NS₂ in P1̄, under 4.5 GPa pressure | HSE06+D3 | cell volume per atom: 15 Å³ per atom
HfAgZn₂ in Fm3̄m | v2-sregTM | mean density of states in a window of roughly ±0.2 eV centred on E_F: 0.452 states/eV per atom | average electron speed at the Fermi level: 5.362 10⁵ m/s
W₂Ir₃Ru₃ in P3̄m1, using the Nb₂Ir₃Ru₃ cell parameters | MACE-MPA-0 (machine-learned potential) | bulk modulus K: 328 GPa
Rh in Im3̄m | r2SCAN-L (remark: doubtful: it includes the strain energy of another functional's geometry) | E − E_fcc: 319.3 meV/atom
Ge₃Si₂C in Cm, (001)-plane biaxial strain: +2% | TM | mean density of states in a window of roughly ±0.2 eV centred on E_F: 0.075 states/eV per atom
TiCoNi₂ in P4/mmm | SevenNet-0 (machine-learned potential) | heat of formation: -0.4 eV atom⁻¹
Ge₂Te₃ in P3̄1m, [0001] axis strained uniaxially by +1.5% | DFT-LDA | calculated electronic band gap: 0.0 eV
TiNb₄Mo₅ in P4/mmm | PET-OMat-S (machine-learned potential) | cell volume per atom: 17 Å³ per atom
Co₅Pd₄Ni in P3m1, [11̄00] axis strained uniaxially by +2% | DFT-LDA | mean density of states in a window of roughly ±0.2 eV centred on E_F: 1.027 states/eV per atom | spin polarization near E_F: -68.10 % | largest atomic spin magnetic moment: 1.863 Bohr magnetons
Zr4TaN4 in I4/m, +2% biaxial strain in the (001) plane | BEEF-vdW | cell volume per atom: 14 Å³ per atom
B19 TiPt in Pmma | DFT-LDA | calculated electronic band gap: 0.0 eV
MoAs₂ in Cmc2₁, (001)-plane biaxial strain: +1% | PET-OMat-S (machine-learned potential) | cell volume per atom: 17 Å³ per atom; vs measured: unstrained MoAs2 (C2): volume = 16.77 Å³/atom (diffraction)